CdSnP2 (R3m), -1.6% uniaxial strain along [1-100] | DFT-PBEsol | V/N: 25.2 Å³ per atom
KSbO3 (potassium metaantimonate) (Pnma) | DFT-PBEsol | V/N: 12.6 Å³ per atom [lab value: KSbO3 (R-3): volume 15.11 Å³/atom (diffraction)]
ZrI4 (P2/c), -1.2% uniaxial strain along [100] | PBE+D3(BJ) | V/N: 39.5 Å³ per atom
ZrTaC2 (P4/mmm) | PET-OMAD-S (machine-learned potential) | V/N: 11.7 Å³ per atom
trigonal BaSi2 (P-3m1) | DFT-r2SCAN | V/N: 25.5 Å³ per atom [lab value: volume 25.20 Å³/atom (diffraction)]
quartz-type germania | MACE-MPA-0 (machine-learned potential) | V/N: 14.4 Å³ per atom [lab value: volume 13.54 Å³/atom (298 K, diffraction)]
NaYZr2O6 (Amm2), at 1.5 GPa | DFT-PBE | V/N: 14.1 Å³ per atom
Hf5S9Se (P3m1) | MACE-MPA-0+D3(BJ) (machine-learned potential) | V/N: 21.8 Å³ per atom
GaHgSe2 (I-42m) | DFT-PBE | V/N: 25.8 Å³ per atom
O6Pb2RuTi (Pmm2), (001) plane strained biaxially by -0.8% | DFT-PBE | V/N: 12.6 Å³ per atom
MoSi6W2 (C222), (001) plane strained biaxially by -0.75% | DFT-PBEsol | V/N: 13.2 Å³ per atom
CoFeNiPt (Pmm2), +1.6% uniaxial strain parallel to [010] | vdW-DF-C09 | V/N: 12.0 Å³ per atom
BiGa2InO6 (R3) | DFT-PBEsol | V/N: 11.5 Å³ per atom
AlGaO4Zn (Imma) | PET-OMAD-S (machine-learned potential) | V/N: 9.9 Å³ per atom
ordered In0.4Ga0.6N (R3m) | GFN1-xTB (tight binding) | V/N: 14.5 Å³ per atom
B20 cobalt monosilicide (P2_13) | PET-OMat-S+D3(BJ) (machine-learned potential) | V/N: 10.5 Å³ per atom